Calculated properties

We ran r2SCAN+rVV10 on uranium tin bromide (USnBr6) (space group P-1, No. 2) and found that its single-crystal elastic constant C44 is 4.6 GPa, its single-crystal elastic constant C55 is 4.6 GPa, its single-crystal elastic constant C66 is 3.6 GPa, its single-crystal elastic constant C14 is 0.4 GPa, its single-crystal elastic constant C15 is 0.5 GPa and its single-crystal elastic constant C16 is -0.5 GPa.

When chromium tin vanadium oxide (CrSnVO6) (space group P4_2nm, No. 102) is calculated with r2SCAN+U shifted to the HSE06 gap, the n(E ⊥ c) at 589 nm is 2.88 and the refractive index along the c axis at 589 nm is 3.14.

When La2Au4Ge3Sb (space group P-4m2, No. 115) is calculated with DFT (r2SCAN), the CIE 1976 lightness is 79, the color coordinate a* is -1, the yellowness (b*) is 1 and the colour coordinate C* (CIELAB) is 1.

When calcium yttrium sulfide (Ca6YS8) (space group Fm-3m, No. 225) is calculated with DFT (r2SCAN), the shear modulus G is 27.9 GPa, the modulus of elasticity in tension is 71.1 GPa, the Poisson ratio is 0.27, the crystallographic density D_x is 2.65 g/cm^3, the bulk modulus B is 52.4 GPa and the universal anisotropy is 0.66.

We ran DFT (r2SCAN) on barium zinc fluoride (BaZnF4) (space group I4_1/a, No. 88) and found that its energy separation between the two highest valence bands is 0.00 eV.

When Ti3Ni5 intermetallic (space group P4/mmm, No. 123) is calculated with DFT (r2SCAN), the formation energy is -0.40 eV per atom.

When stannite Cu2MnSnS4 is calculated with DFT (r2SCAN), the magnetization M is 0.00 μB/atom. As measured, Cu2MnSnS4 (I-42m) has a saturation moment per atom of 0.5875 μB (in a saturating field, 1.4 K, vibrating-sample magnetometry).

We ran DFT (r2SCAN) on Ca2Bi2O2Se3 (space group C2/m, No. 12) and found that its minimum Bi–O interatomic distance is 2.11 angstrom, its minimum Ca–O interatomic distance is 2.32 angstrom and its minimum Bi–Se interatomic distance is 2.87 angstrom.

When MgSO3 (space group P21/c) is calculated with DFT (r2SCAN), the energy separation between the two highest valence bands is 0.00 eV.

We ran DFT (r2SCAN) on YNb2Ge2 (space group I4/mmm) and found that its ratio of absorption cross-section to particle volume for a small sphere suspended in water at wavelengths of 400 to 700 nm is 12 μm²/μm³ and its ratio of absorption cross-section to particle volume for a small sphere suspended in water at wavelengths of 700 to 1350 nm is 4.6 μm²/μm³.

When Mg2Ag5Ga5 intermetallic (space group C2/m, No. 12) is calculated with DFT (r2SCAN), the mean Bader charge on magnesium atoms is 1.58 e, the mean Bader charge on silver atoms is -0.41 e and the mean Bader charge on gallium atoms is -0.22 e.

When RuPt2Al4 intermetallic (space group R-3m, No. 166) is calculated with DFT (r2SCAN), the interband imaginary permittivity ε″ at 3 eV is 9.9 and the interband imaginary permittivity ε″ at 5 eV is 7.7.

We ran DFT (r2SCAN) on the 193Ir Mössbauer spectrum of Ba6IrPt2 intermetallic (space group R-3, No. 148) and found that its iridium isomer shift referenced to metallic iridium is 2.84 mm/s.

When Li6B4O9 (space group P2_1/c, No. 14) is calculated with DFT (r2SCAN), the hull distance is 8 meV per atom, the atomization energy per atom is 5.65 eV per atom and the crystallographic density D_x is 2.16 g/cm^3.

We ran DFT (r2SCAN) on potassium sodium rhodium fluoride (KNa2RhF6) (space group P2_1/c, No. 14) and found that its minimum Rh–F interatomic distance is 1.97 angstrom, its minimum Na–F interatomic distance is 2.25 angstrom and its minimum K–F interatomic distance is 2.43 angstrom.

When TaPd8Al2 intermetallic (space group Immm, No. 71) is calculated with DFT (r2SCAN), the single-crystal elastic constant C11 is 266 GPa, the single-crystal elastic constant C12 is 149 GPa, the single-crystal elastic constant C13 is 151 GPa, the single-crystal elastic constant C22 is 239 GPa, the single-crystal elastic constant C23 is 138 GPa and the single-crystal elastic constant C33 is 248 GPa.

We ran DFT (r2SCAN) on lanthanum thulium oxide (LaTmO3) (space group Pnma, No. 62) and found that its O 2p orbital occupancy per atom is 4.9 and its band center ε_2p − E_VBM of occupied O states is -1.32 eV.

We ran r2SCAN+rVV10 on BiN3S4Cl4 (space group P-1) and found that its average atomic basin volume of bismuth from Bader analysis is 21.0 Å^3, its average atomic basin volume of nitrogen from Bader analysis is 15.9 Å^3, its average atomic basin volume of sulfur from Bader analysis is 19.7 Å^3 and its average atomic basin volume of chlorine from Bader analysis is 32.8 Å^3.

We ran DFT (r2SCAN) on La2Pt4As3P (space group P-4m2) and found that its interband imaginary permittivity ε″ at 3 eV is 12 and its interband imaginary permittivity ε″ at 5 eV is 8.3.

We ran DFT (r2SCAN) on CaPdZnGa intermetallic (space group R3m, No. 160) and found that its CIE 1976 lightness is 84, its color coordinate a* is 0.00, its yellowness (b*) is 20 and its colour coordinate C* (CIELAB) is 20.

We ran r2SCAN+rVV10 on PtC6N4H12Cl2 (space group P-1, No. 2) and found that its hole effective mass m_h* at 4° to the [10−1] axis is 1.2 mₑ, its hole effective mass m_h* at 16° to the [1−10] axis is 9.5 mₑ and its hole effective mass m_h* at 15° to the [111] axis is 25 mₑ.

When ZrRhAu intermetallic (space group I4mm, No. 107) is calculated with DFT (r2SCAN), the (ρλ)_max (worst transport axis) is 24.2 ×10⁻¹⁶ Ω m².

When SrMg2Au intermetallic (space group Cmcm, No. 63) is calculated with DFT (r2SCAN), the bare Drude plasma energy is 4.31 eV, the unscreened plasma energy (minimum over polarisation directions) is 3.70 eV, the lowest plasmon excitation energy is 8.71 eV, the negative of the ratio of the real to the imaginary part of the permittivity at 633 nm is 0.53, the α_s (opaque sample) is 32 % and the visible light transmittance of a 10 nm film is 32 %.

When VB4O7 (space group Cmcm) is calculated with r2SCAN+U, the V 3d orbital occupancy per atom is 3.4, the band center ε_3d − E_VBM of occupied V states is -0.90 eV, the B 2p orbital occupancy per atom is 1.0, the band center ε_2p − E_VBM of occupied B states is -8.92 eV, the O 2p orbital occupancy per atom is 4.7 and the band center ε_2p − E_VBM of occupied O states is -6.51 eV.